Simulation summary

We ran DFT-PBE on ordered PbS0.8Te0.1Se0.1 (No. 2) and found that its mean atomic volume is 28 Å^3/atom.

When Mn3As2 (No. 12) is calculated with DFT-PBEsol, the mean atomic volume is 13 Å^3/atom.

We ran DFT-PBE on the (0 1 0) surface of AgInSn (No. 8) (10.6 Å film) (remark: doubtful) and found that its DOS within ~0.2 eV of EF is 0.383 states/eV per atom.

We ran DFT (r2SCAN) on ordered In2.5Al0.5NSb2 (No. 6) and found that its cell parameter a is 7.382 Å, its unit-cell parameter b is 4.163 Å and its lattice constant c is 10.27 Å.

We ran SevenNet-0 (machine-learned potential) on the (1 0 0) surface of orthorhombic calcium zirconium trioxide (No. 62) (11.6 Å film) and found that its specific surface energy is 1.1 J m-2.

We ran DFT-PBEsol on a sheet of BiSb5Se9 and found that its ionization energy is 5.5 eV.

When InGa3Sb4 (P-43m) is calculated with PET-OMat-S (machine-learned potential), the polycrystalline longitudinal sound velocity is 3.764 km/s, the transverse elastic wave velocity in the polycrystal is 2.156 km/s and the Debye temperature derived from elastic moduli is 225.5 K.

We ran PET-OMAD-S (machine-learned potential) on the (1 1 1) surface of lanthanum hexaboride (LaB6) (No. 221) (11.9 Å film) and found that its specific surface energy is 1.5 J m-2.

When α-elemental tin is calculated with DFT-PBEsol, the DOS within ~0.4 eV of EF is 0.079 states/eV per atom and the maximum zone-centre phonon frequency ω_max of the modelled cell is 191.5 cm-1.

We ran hybrid DFT (HSE06) on ordered CaTe0.5Se0.5 (No. 123) and found that its calculated energy gap is 2.5 eV.

We ran DFT-PBEsol on ordered Zr0.5Ti0.5Cu (No. 123) and found that its magnetization M is 0.0 μB per atom.

We ran hybrid DFT (HSE06) on the (1 1 0) surface of Cs2TiCl4Br2 (No. 44) (18.0 Å film) and found that its electron affinity is 4.0 eV.

We ran PW91 on the (0 1 0) surface of TiPdSi2 (No. 11) (7.0 Å film) (remark: doubtful: it includes the strain energy of another functional's geometry) and found that its specific surface energy is 1.4 J m-2.

When a (110) film of MgO (about 10 Å thick, with Zn for the outermost Mg) is calculated with DFT-PBE, the electron affinity is 4.5 eV.

We ran AM05 on Pd_Co in α′-CoFe (25% Pd) (remark: doubtful) and found that its DOS within ~0.4 eV of EF is 0.921 states/eV per atom and its spin polarisation of the electronic states near the Fermi level is -67.15 %.

When Br_S (site 1 of 3) in a sheet of ordered PtSe0.25S1.75 (1 in 21) is calculated with DFT-PBEsol (remark: doubtful: the moment doesn't fit the electron count, so bands are partly filled on this k-mesh), the total magnetic moment per cell is 0.500 μB and the largest local magnetic moment (spin contribution) is 0.046 μB.

When a (110) film of InAs (about 13 Å thick, with Sb for the outermost As) is calculated with HSE06@PBE, the electron affinity is 4.1 eV.

When Si (Fd-3m) is measured, the shear modulus is 66.2 GPa, the Young's modulus is 161 GPa (polycrystal, polysilicon), the C11 is 167 GPa, the C12 is 63.9 GPa (diamond, 300 K), the C44 is 79.6 GPa (cubic, single crystal, 298 K) and the Poisson's ratio is 0.27 (298 K). We ran DFT-PBEsol on diamond cubic elemental silicon (No. 227) and found that its G_VRH is 61.60 GPa, its polycrystalline Young's modulus (Hill) is 151.6 GPa, its C11 is 156.4 GPa, its C12 is 62.42 GPa, its C44 is 73.84 GPa and its ν (Hill average) is 0.231.

We ran DFT (r2SCAN) on Zn_Al in Al2Cu (No. 164) (1 in 18) and found that its DOS within ~0.4 eV of EF is 0.258 states/eV per atom.

When ordered Al0.125In0.125Ga0.75P0.25As0.75 (No. 8) is calculated with DFT (LDA), the mean nearest-neighbour (NN) distance of indium for a coordination number of 4 is 2.531 Å and the mean nearest-neighbour (NN) distance of aluminum for a coordination number of 4 is 2.421 Å.

We ran DFT-PBE on a free-standing 2D crystal of CdInAlS4 and found that its cell parameter a is 3.884 Å and its height difference Δz between the highest and lowest atoms is 9.518 Å.

We ran PBE+D2 on a sheet of Sb2SSeTe (R3m) (1 layer) (remark: doubtful: it includes the strain energy of another functional's geometry) and found that its formation energy is -0.2 eV per atom.

When PtAsBr (No. 156) is calculated with DFT-PBE (remark: doubtful: it includes the strain energy of another functional's geometry), the formation energy is -0.3 eV per atom.

When Sb2SeTe2 (R-3m) is measured, the volume is 30.32 Å³/atom (302 K, diffraction). When Sb2SeTe2 (No. 160) is calculated with PBE+D3(BJ), the mean atomic volume is 30 Å^3/atom.

We ran RPBE on Hf2ZrS6 (No. 12) and found that its hole effective mass mh* harmonically averaged over directions is 0.657 m_e.

When the (0001) surface of α-Ga2O3 (R-3c) (6.7 Å film) is calculated with PBEsol+D3, the ionization energy is 7.0 eV.

We ran rSCAN on Pb_i[0] in PbCdSnTe3 (No. 156) (24-atom cell, from the pure elements) (remark: doubtful: it includes the strain energy of another functional's geometry) and found that its formation enthalpy is 1.5 eV.

We ran DFT-PBEsol on Vac_Fe[0] in Fe2CoNi (No. 123) (32-atom cell) and found that its average outward displacement of the defect's nearest neighbors is -0.064 Å and its maximum atomic displacement in the host lattice is 0.204 Å.

When C_i[0] in tsumoite (bismuth monotelluride) (36-atom cell, Bi-rich) is calculated with revPBE+D3(BJ) (remark: doubtful: it includes the strain energy of another functional's geometry), the formation enthalpy is 4.6 eV.

When ordered SnSi1.5Ge1.5C (No. 8) is calculated with DFT-PBE, the DOS within ~0.2 eV of EF is 0.097 states/eV per atom.

As measured, the (110) surface of GaP (F-43m) has an ionisation energy of 6.01 eV ((110) face). When the (1 1 0) surface of 3C-gallium monophosphide (3.9 Å film) is calculated with DFT-PBE, the ionization energy is 5.6 eV.

When the (11-20) surface of MnSb (P63/mmc) (8.0 Å film) is calculated with DFT (r2SCAN), the work function φ is 4.5 eV.